1. MoReS2Se2 (P-6m2): PBE+D3(BJ) volume 18 Å³/atom
2. V2NbTaO10 (Pm, no. 6), (100) biaxial strain, ε = -1.2%: DFT-r2SCAN volume 13 Å³/atom
3. β-lithium gallate, (010) biaxial strain, ε = -1%: PET-OMat-S (machine-learned potential) volume 11 Å³/atom [experiment: unstrained LiGaO2 (Pna21): volume 10.75 Å³/atom (diffraction)]
4. Al3GaS6 (R3), +2.25% uniaxial strain along [0001]: DFT-PBEsol volume 18 Å³/atom
5. Al3Ga2As4Sb (R3m, no. 160), (10-10) biaxial strain, ε = +2.4%: DFT-PBE volume 26 Å³/atom
6. HfSnC2O8 (I-4m2), at 1.5 GPa: DFT-PBEsol volume 9 Å³/atom
7. MgZnO2 (P4/mmm): WC volume 10 Å³/atom
8. NbTaLiRbO6 (R3m, no. 160): DFT-PBEsol volume 13 Å³/atom
9. Sr2ZrSnO6 (I4/m), +0.8% uniaxial strain along [001]: DFT (LDA) volume 13 Å³/atom
10. vacancy-ordered double perovskite Rb2SnBr6 (Fm-3m), at 4 GPa: DFT-PBEsol volume 28 Å³/atom
11. SC16 GaAs (Pa-3), -3% biaxial strain in the (111) plane: r2SCAN+D3(BJ) volume 20 Å³/atom [experiment: unstrained GaAs (F-43m): volume 22.59 Å³/atom (diffraction)]
12. Al2GaInS5O (P1, no. 1), (001) biaxial strain, ε = -1.5%: SevenNet-l3i5 (machine-learned potential) volume 19 Å³/atom
13. CuPt-ordered Ga2PAs, at 1 GPa: DFT-PBE volume 22 Å³/atom
14. Bi2CdGd (P6/mmm, no. 191): PBE+U volume 31 Å³/atom
15. InAu4Sb (F-43m, no. 216), at 6 GPa: RPBE volume 21 Å³/atom
16. GeSi3O8 (P321): rigid-ion Morse (force field) volume 18 Å³/atom